SrGa2S4 (space group Fddd) by BLYP => lattice constant a 12.588 Å, lattice constant b 21.184 Å, lattice constant c 21.693 Å [measured: a = 12.222, b = 20.501, c = 20.843 Å (orthorhombic layered, single crystal, 293 K, Fddd setting, single-crystal XRD, on the paper's own axes)]
CuSe₃Br (space group Pmna, #53) by vdW-DF3-opt2 => isotropic shear modulus 13.3 GPa, isotropic Young's modulus 33.7 GPa, isotropic Poisson's ratio 0.266, elastic constant C11 75.3 GPa, elastic constant C12 12.5 GPa, elastic constant C13 23.7 GPa